First-principles data

Pd-Ni compound PdNi₂ (space group P6₃/mmc, no. 194), 7.5 GPa
functional: DFT-PBEsol
average volume per atom: 11.7 Å3/atom

yttrium aluminum oxide (YAlO₃) (space group R3̄, no. 148), 4 GPa
functional: DFT-PBEsol
average volume per atom: 11.0 Å3/atom
experimental value: YAlO3 (P63/mmc) at ambient pressure: volume 12.34 Å³/atom (diffraction)

ordered CaSn₀.₅Ge₀.₅F₄ (space group P4mm, no. 99)
functional: r²SCAN+rVV10
average volume per atom: 13.7 Å3/atom

silver indium selenide (AgInSe₂) (space group R3m, no. 160)
functional: DFT (LDA)
average volume per atom: 27.2 Å3/atom
experimental value: AgInSe2 (I-42d): volume 27.27 Å³/atom (diffraction)

gamma-TiCu (space group P4/nmm, no. 129), ε_biax = +0.75% in the (110) plane
functional: EAM (force field)
average volume per atom: 15.0 Å3/atom
experimental value: unstrained TiCu (P4/nmm): volume 14.22 Å³/atom (diffraction)

Ge₂Y₂O₅ (space group P3̄m1, no. 164)
functional: rVV10
average volume per atom: 15.1 Å3/atom

ordered Hf₀.₅Ti₀.₅VSi₂ (space group R3m, no. 160)
functional: DFT-r2SCAN
average volume per atom: 15.0 Å3/atom

tantalum oxide (Ta₂O₅) (space group Cmmm, no. 65), ε_biax = +1.5% in the (001) plane
functional: DFT-PBE
average volume per atom: 14.5 Å3/atom
experimental value: unstrained Ta2O5 (Pmmm): volume 12.73 Å³/atom (diffraction)

ZrSi₅N₈ (space group R3̄m, no. 166)
functional: DFT-PBEsol
average volume per atom: 9.2 Å3/atom

ordered Cd₀.₈₇₅Hg₀.₁₂₅Se (space group P3m1, no. 156)
functional: DFT-PBE
average volume per atom: 30.2 Å3/atom

NiAs-type CrTe (space group P6₃/mmc, no. 194), uniaxially strained by +2% along [112̄0]
functional: DFT-PBEsol
average volume per atom: 21.1 Å3/atom
experimental value: unstrained CrTe (P63/mmc): volume 21.31 Å³/atom (diffraction)

zinc-blende InP (space group F4̄3m, no. 216), ε_biax = +0.5% in the (001) plane
functional: GFN1-xTB (tight binding)
average volume per atom: 26.8 Å3/atom
experimental value: unstrained InP (F-43m): volume 25.03 Å³/atom (diffraction)